DFT results

B4N3As (space group Imm2) (on the lattice of B4N3P) was studied in GFN1-xTB (tight binding), where its density of states N(E) averaged over approximately EF ± 0.2 eV equals 0.131 states/eV per atom.

Within GGA-PBEsol, tetragonal SrPbSn2O6 (space group P4/mmm) is found to have a me* of 0.21 m_e.

orthorhombic AlMo (space group Cmmm) (with the lattice vectors of WMo) was studied in rev-vdW-DF2, where its calculated energy band gap equals 0.0 eV.

Within PET-OMat-S (machine-learned potential), monoclinic ordered Hf0.6Zr0.4C (space group C2/m) is found to have a heat of formation of -1.0 eV/atom.

Within GGA-PBE, zinc-blende gallium monoarsenide (space group F-43m) is found to have a heat of formation of -0.4 eV/atom. Experiment gives it a formation enthalpy of -17 kcal/mol (298 K).

Within optB86b-vdW, SrZnRuO4 (space group I4mm) (remark: doubtful: it includes the strain energy of another functional's geometry) is found to have a heat of formation of -1.6 eV/atom.

quartz (silicon(IV) oxide) (space group P3221) ((0001) biaxial strain, ε = -0.8%) was studied in GGA-PBE, where its volume per atom equals 13 Å³/atom. In the lab, unstrained SiO2 (P3121) shows a volume of 12.58 Å³/atom (diffraction).

Ti2PtNiSn2 (space group R3m) was studied in GGA-PBE, where its me* equals 1.41 m_e.